Simulation summary

We ran HSE06 on CsLi3S2 (cesium lithium sulfide) in C2/m and found that its computed band gap is 4.21 eV. When CaNi(SeO3)2 in C2/c is calculated with r2SCAN+U, the mean atomic volume is 15.8 Å3/atom. We ran r²SCAN on Mn6IrGa in P-6m2 and found that its magnetic moment is 0.93 Bohr magnetons per atom. We ran r2SCAN+rVV10 on RbOs2P2 (rubidium osmium phosphide) in I4/mmm and found that its formation energy is -0.42 eV per atom. When the Ta-Nb-Au compound TaNb2Au2 in I4/mmm (NM calculation) is calculated with r²SCAN, the formation energy is -0.18 eV per atom. We ran r2SCAN+rVV10 on CsAgSc2S4 (cesium silver scandium sulfide) in R-3m and found that its magnetic moment is 0.00 Bohr magnetons per atom. When SrHgTe2 (strontium mercury telluride) in C2/m is calculated with r2SCAN+rVV10, the mean atomic volume is 36.2 Å3/atom. When BaCuTeF in P4/nmm is calculated with r2SCANh, the computed band gap is 1.89 eV. Experimentally, it has a band gap of 2.3 eV. When CsSrTeCl in P4/nmm is calculated with r²SCAN (remark: without LO-TO splitting), the highest-frequency Γ mode without LO–TO splitting is 135 cm^-1. When CaCu3Ir4O12 (calcium copper iridium oxide) in Im-3 (double counting: following, kelvin: 600) is calculated with PBEsol+DMFT at 600 K, paramagnetic, the computed paramagnetic-phase band gap from dynamical mean-field theory is 0.0 eV, the DMFT quasiparticle mass enhancement m*/mb is 1.0, the DMFT-calculated electronic heat capacity coefficient per f.u. is 46.6 mJ/(mol K²), the largest PM-state long-lived site magnetic moment along one axis calculated with DMFT is 0.0 Bohr magnetons and the largest single-axis instantaneous local moment from dynamical mean-field theory is 0.27 Bohr magnetons. When RbScW2O8 in P-3m1 is calculated with HSE06, the computed min. direct gap is 5.82 eV. When LiB2F7 in C2/m is calculated with HSE06, the computed band gap is 11.01 eV. We ran HSE06 on Cu2O in Pn-3m and found that its computed band gap is 1.96 eV. Experimentally, it has a band gap of 2.0 eV (0 K). When La2Mg2S5 (lanthanum magnesium sulfide) in Cmc21 is calculated with PBE, the mass per unit volume is 4.08 g/cm^3, the E_hull (compound itself excluded from the hull) is 33 meV per atom and the cohesive energy is 4.81 eV per atom. When Ni2BeH (nickel beryllium hydride) in P-4m2 is calculated with r²SCAN, the mean atomic volume is 7.7 Å3/atom. When the Ta-Nb compound TaNb3 in Pm-3n is calculated with r²SCAN, the mass per unit volume is 10.31 g/cm^3, the cohesive energy is 6.75 eV per atom and the density of states at the Fermi level is 0.99 per eV per atom. We ran r2SCAN+rVV10 on FeVI (iron vanadium iodide) in P-3m1 and found that its mass per unit volume is 5.88 g/cm^3, its E_hull (compound itself excluded from the hull) is 355 meV per atom, its cohesive energy is 3.91 eV per atom and its density of states at the Fermi level is 0.29 per eV per atom. When RbCdSb (rubidium cadmium antimonide) in P63/mmc is calculated with HSEsol, the formation energy is -0.44 eV per atom. When Hf3Os2Pt7 in P4/mmm is calculated with r²SCAN, the mass per unit volume is 19.88 g/cm^3, the cohesive energy is 7.18 eV per atom and the density of states at the Fermi level is 0.43 per eV per atom. When TlThF5 (thallium thorium fluoride) in Cmcm is calculated with r²SCAN, the formation energy is -3.70 eV per atom. We ran HSE06 on NaTl3Be2F8 (sodium thallium beryllium fluoride) in P-3m1 and found that its computed band gap is 5.35 eV. When MnFeGe4 in P4/nbm is calculated with r²SCAN, the formation energy is 0.07 eV per atom. When Ni4BeAs (nickel beryllium arsenide) in Pmn21 is calculated with r²SCAN, the mean atomic volume is 10.6 Å3/atom. We ran PBEsol against the same mixture on TaOs3SiB in P-62m (compare: mixture) and found that its formation energy with respect to competing phases (PBEsol) is 45 meV per atom.